First-principles data

Within CHGNet 0.3.0 (machine-learned potential), hcp nickel in P6₃/mmc (-0.8% biaxial strain parallel to (112̄0)) is found to have a volume of 10.7 Å³ per atom. As measured, unstrained Ni (Fm-3m) has a volume of 10.94 Å³/atom (diffraction).